Simulation summary

- V2Sn in I4/mmm: rVV10 lowest optical phonon at the zone centre (negative if imaginary) 169.8 cm⁻¹
- AgAuCl4 in C2/c, +1% biaxial strain in the (001) plane: r2SCAN+D3(BJ)-ATM+SOC calculated smallest direct gap 0.850 eV
- ordered Cd0.25Mg0.75Se in Pmm2: SG4 lowest optical phonon at the zone centre (negative if imaginary) 43.49 cm⁻¹, mean electronic relative permittivity 5.329, long-wavelength refractive index (mean over directions) 2.308
- Co4SbAs3S4 in P1: hybrid DFT (HSE06) energy of formation -0.45 eV per atom
- NiCuAl in Imm2, on the lattice of PtCuAl: DFT (r2SCAN) mean distance to the nearest neighbour 2.604 Å, mean distance from the Ni site to its 12 nearest neighbours 2.672 Å
- Mo2CoB2 in Immm: r2SCAN+SOC density of states within about 0.2 eV of the Fermi level 0.519 states/eV per atom
- Na2LiTaS4 in P-42m, -2% uniaxial strain along [100]: hybrid DFT (HSE06) volume 35.8 Å³ per atom
- CuAl2-type AgIn2: SevenNet-0 (machine-learned potential) energy of formation -0.05 eV per atom
- NbIr in P21/m: DFT (r2SCAN) energy of formation -0.59 eV per atom
- Li2BaS2 in I4/mmm: PBEsol+D3 volume 19.4 Å³ per atom
- BaCa2P2 in P-3m1, +3% uniaxial strain along [11-20], other dimensions held: MACE-MPA-0 (machine-learned potential) energy relative to the unstrained cell 5.832 meV/atom, uniaxial stress, positive in tension 1.994 GPa
- ordered Sc0.25Al0.75N in Amm2: ωB97X calculated smallest direct gap 9.405 eV
- LuMo5 in P4/mmm, +1% uniaxial strain along [100]: DFT (r2SCAN) lattice constant c 10.04 Å, density 10.63 g/cm³, mean distance to the nearest neighbour 2.751 Å, shortest distance from Mo to its first shell of neighbours 2.688 Å, longest distance from Mo to its first shell of neighbours 3.212 Å, mean transverse strain -0.260 %
- Y2ZnIn in P4/mmm, -2.4% uniaxial strain along [001]: MACE-MPA-0 (machine-learned potential) (remark: without LO-TO splitting) top optical phonon 143 cm⁻¹
- NbNi5 in P-62m: PET-OMat-S (machine-learned potential) elastic constant C44 64.11 GPa, Poisson's ratio (Hill average) 0.355, longitudinal speed of sound in a polycrystal 5.712 km/s, transverse speed of sound in a polycrystal 2.711 km/s, elastic Debye temperature 398.1 K
- ScPd in Pm-3m: BLYP volume 18.8 Å³ per atom [measured: volume 17.69 Å³/atom (diffraction)]